First-principles data

YLuF6 (P2/m) / GGA-PBE / volume per atom 14.7 Å³ per atom
NbTeF2 (P4/mmm, No. 123), +3.6% isotropic strain within the (001) plane / r²SCAN / volume per atom 23.9 Å³ per atom
MgZn3O4 (P3m1), -2% uniaxial strain along [0001] / GGA-PBEsol / volume per atom 11.8 Å³ per atom
ordered Sn0.25Si0.25Ge0.5 (P-4m2, No. 115), -3% [100] uniaxial strain / GGA-PBE (remark: without LO-TO splitting) / ω_max(Γ) 366 1/cm
Li8TiO6 (R-3) / GGA-PBE / volume per atom 8.4 Å³ per atom
Cs3Bi (Fm-3m, No. 225) / WC (remark: doubtful: the gap is so narrow that the bands may be inverted) / directionally averaged hole effective mass (harmonic mean) 0.676 mₑ
B1 ZnO / GGA-PBE / theoretical band gap Eg 0.94 eV; vs measured: ZnO (hexagonal): band gap = 3.2 eV (300 K, direct)
CsS2O6 (Fd-3m, No. 227) / PBE+D3 / mean density of states in a window of roughly ±0.4 eV centred on EF 0.056 states/eV per atom
BaHg2P2 (I4/mmm) / GGA-PBEsol / crystallographic density Dx 8.232 g cm⁻³ / average nearest-neighbour interatomic distance 2.712 angstrom / lattice parameter along the a axis 4.470 angstrom / cell parameter along the c axis 12.12 angstrom / average distance from the Hg site to its 4 nearest neighbors 2.974 angstrom
Li8TiGeO8 (Amm2, No. 38) / SevenNet-0 (machine-learned potential) / volume per atom 10.1 Å³ per atom
ordered Na0.5Li0.5C (C2, No. 5) / GGA-PBE / lattice parameter along the a axis 6.532 angstrom / b lattice parameter 6.175 angstrom / cell parameter along the c axis 9.542 angstrom / crystallographic density Dx 1.423 g cm⁻³ / average nearest-neighbour interatomic distance 1.800 angstrom / ∠(a, c) of the conventional cell 101.1 deg
Rb2BiCuCl6 (Fm-3m, No. 225) / GGA-PBEsol / effective mass of electrons 0.38 mₑ
NaScW2O8 (I-4, No. 82) / PET-MAD-S 1.6 (machine-learned potential) / volume per atom 11.7 Å³ per atom
InSb-I, +1.5% isotropic strain within the (001) plane / revTPSS / volume per atom 35.5 Å³ per atom; vs measured: unstrained InSb (F-43m): volume = 34.12 Å³/atom (diffraction)
BaPbTi2O6 (Amm2, No. 38) / GGA-PBE / effective mass of electrons 0.87 mₑ
wurtzite CdTe (P6_3mc, No. 186) / r²SCAN / volume per atom 35.3 Å³ per atom; vs measured: CdTe (F-43m): volume = 34.01 Å³/atom (diffraction)